[DFT-PBE] cubic perovskite SrTiO₃, -4.5% biaxial strain in the (001) plane, other dimensions held: lowest optical phonon frequency at Γ (imaginary shown as negative) = -160.0 cm-1, direction-averaged optical dielectric constant = 6.168 [measured: unstrained SrTiO3 (perovskite, Pm-3m): electronic permittivity 5.2]
[MACE-MPA-0 (machine-learned potential)] HfTaGe₂ [#123]: elastic modulus C44 = 23.31 GPa, Poisson's ratio (Voigt–Reuss–Hill average) = 0.332, longitudinal acoustic velocity (polycrystalline average) = 4.207 km/s, transverse sound velocity vt of the polycrystalline aggregate = 2.111 km/s, elastic-constant Debye temperature TD = 265.6 K
[DFT-PBE] GeO, isolated sheet: conduction-band effective mass = 0.52 mₑ
[HSE03] CuGaSn₂O₆ [#25]: magnetization M = 0.01 μ_B/atom
[DFT-PBE] Pb2ZrTiO6 [P4mm]: enthalpy of formation = -2.40 eV atom⁻¹
[DFT-PBEsol] spinel Sn₃N₄, at 6 GPa: volume = 12.8 Å^3/atom
[DFT-PBEsol] Mo6PtAl [Pm-3], +2.25% uniaxial strain along [111], other dimensions held: theoretical bandgap = 0.00 eV
[MACE-MPA-0 (machine-learned potential)] Mg₃CuZn₂O₆ [#8]: enthalpy of formation = -1.99 eV atom⁻¹
[DFT-PBEsol] NaCl-type InAs: enthalpy of formation = -0.06 eV atom⁻¹ [measured: InAs (F-43m): formation enthalpy -58.6 kJ/mol (298 K)]
[DFT-PBE] NaRb3H4 [Pmmm], +1% uniaxial strain along [010], other dimensions held: strain energy per atom = -0.091 meV/atom, uniaxial stress (tension positive) = 0.260 GPa
[DFT-PBE] LaMnFeGe2 [I-4m2], +1.5% uniaxial strain along [110] (remark: doubtful): volume = 18.3 Å^3/atom
[TPSS] TiSi [#65], started as Amm2 (remark: doubtful: it includes the strain energy of another functional's geometry): total energy with respect to the Cmmm structure = -0.51 meV/atom
[DFT-HSE06] Sr₂TiSnO₆ [#123], on the lattice of Ba2TiSnO6: theoretical minimum direct band gap = 3.648 eV
[DFT-PBE] scheelite-type HfGeO₄: a = 4.888 Å, c-axis lattice parameter = 10.59 Å, volumetric mass density = 8.269 g/cm³, average nearest-neighbor distance = 1.851 Å, minimum distance from Ge to its nearest neighbors = 1.795 Å, maximum first-shell bond length around germanium = 1.795 Å [measured: a = 4.849 Å (scheelite, X-ray diffraction)]
[mBJ] Li₂ZrWO₆ [#146]: theoretical bandgap = 4.15 eV
[PBEsol+SOC] TiWN₂ [#187], -1% biaxial strain in the (0001) plane: theoretical bandgap = 0.00 eV
[RPBE] Zn₂SSe [#115]: theoretical minimum direct band gap = 1.822 eV
[DFT (LDA)] InAl3As4 [P2/m], at 7.5 GPa: theoretical bandgap = 0.00 eV
[RPBE] LaMn₂Si₂ [#139]: magnetization M = 0.76 μ_B/atom [measured: net moment 0.688 μB/atom (give or take 0.08, the ferromagnetic component of a canted order, at 3 K, by neutron diffraction, on a powder)]
[HSE06@PBE] GeZrO4 [P-4m2]: theoretical bandgap = 2.50 eV
[DFT-PBE] 2H-AlP, -1% biaxial strain in the (0001) plane (remark: without LO-TO splitting): top zone-centre optical mode = 440 cm-1
[PET-MAD-S 1.6 (machine-learned potential)] Hf₂Ti₆CN₃ [#12], -3% uniaxial strain along [100]: volume = 13.3 Å^3/atom
[DFT-r2SCAN] PtSn₄ [#68], -3% uniaxial strain along [001]: volume = 23.7 Å^3/atom [measured: unstrained PtSn4 (Ccce): volume 23.39 Å³/atom (diffraction)]
[DFT (LDA)] Ni₇AuIn₄ [#10] (remark: doubtful: it includes the strain energy of another functional's geometry): enthalpy of formation = -0.11 eV atom⁻¹